Simulation summary

## Au4C3 (space group R-3m), at 7.5 GPa
GGA-PBE results
electronic density of states near the Fermi level (within about 0.2 eV): 0.422 states/eV per atom

## HgRuP2 (space group R3m), 6 GPa
rev-vdW-DF2 results
calculated bandgap: 0.0 eV

## DyCr4Zn3O12 (space group Im-3)
PBE+U results
a-axis length: 7.427 Å

## CaZn2Sb2 (space group P-3m1)
GGA-PBEsol results
crystallographic density Dx: 5.545 g/cm³
mean nearest-neighbor separation: 2.775 Å
a-axis length: 4.417 Å
unit cell dimension c: 7.343 Å
avg. NN distance at the Zn site (4 neighbors): 2.698 Å
measured: a = 4.434, c = 7.449 Å (trigonal CaAl2Si2 type, 173 K, single crystal x-ray diffraction)

## tantala (space group I4/mmm)
GGA-PBEsol results
calculated bandgap: 1.6 eV
measured: Ta2O5 (phase not stated): band gap = 3.9 eV

## Cu5ZnO6 (space group Amm2)
GGA-PBE results
electronic density of states near the Fermi level (within about 0.4 eV): 0.557 states/eV per atom

## Li5NCl2 (space group R-3m), under uniaxial strain of -1.5% in the [1-100] direction
PET-MAD-S 1.6 (machine-learned potential) results
atomic volume: 13 A^3/atom

## SiC (space group R3m)
rev-vdW-DF2 results
a-axis length: 2.862 Å
unit cell dimension c: 38.41 Å
crystallographic density Dx: 2.932 g/cm³
mean nearest-neighbor separation: 1.817 Å
minimum distance from Si to any other atom: 1.812 Å
measured: a = 3.08, c = 37.7 Å (15-layer polytype); SiC (6H, 15R and 3C mixture): density = 3.22 g/cm³ (ceramic, hot-pressed, mixed polytypes)

## TiPt7Si5Ge3 (space group Pm), ε = +2.25% along [100], all other strain components zero
GGA-PBE results
calculated bandgap: 0.0 eV

## CaMgTa2N4 (space group I-4m2), -2.25% biaxial strain in (001), no Poisson relaxation
GGA-PBE results
electronic density of states near the Fermi level (within about 0.2 eV): 0.250 states/eV per atom
mean in-plane stress σ∥ (positive = tensile): -15.47 GPa

## Al2PAs (space group P3m1), at the lattice parameters of Ga2PAs
GGA-PBE results
calculated Eg^dir: 1.862 eV

## TaNb4C5 (space group R-3m), +4.5% biaxial strain in the (0001) plane
GGA-PBE results
a-axis length: 3.311 Å
unit cell dimension c: 37.61 Å
crystallographic density Dx: 8.544 g/cm³
mean nearest-neighbor separation: 2.280 Å
shortest C–neighbor distance in the first coordination shell: 2.276 Å
maximum distance from C to its first-shell neighbors: 2.303 Å

## AgLiTaNbO6 (space group R3), under uniaxial strain of -2% in the [0001] direction
GGA-PBE results
atomic volume: 12 A^3/atom

## In5Sn (space group R32), under biaxial strain of -1% in the (0001) plane
PBE+SOC results
atomic volume: 28 A^3/atom

## rock-salt AlAs (space group Fm-3m)
GGA-PBE results
electronic density of states near the Fermi level (within about 0.2 eV): 0.396 states/eV per atom
Fermi velocity averaged over the Fermi surface: 7.462 10⁵ m/s

## W3AlMo2N6 (space group Cm), +0.75% shear strain between [001] and [010]
PET-MAD-S 1.6 (machine-learned potential) results
energy difference ΔE with respect to the unstrained lattice: 0.333 meV/atom
shear component of the stress tensor: 1.441 GPa